{"compound": "ZrCrN2", "space_group": "P-3m1", "method": "DFT (PBEsol)", "remark": "not the ground state", "density of states within about 0.2 eV of the Fermi level [states/eV per atom]": 0.366, "spin polarisation near the Fermi level [%]": 46.71, "largest spin moment on one atom [μB]": 2.217}
{"compound": "bismuth scandate", "space_group": "Pm-3m, no. 221", "measured": "BiScO3 (C2): volume = 13.73 Å³/atom (diffraction)", "method": "DFT (PBEsol)", "volume [Å³/atom]": 13.0}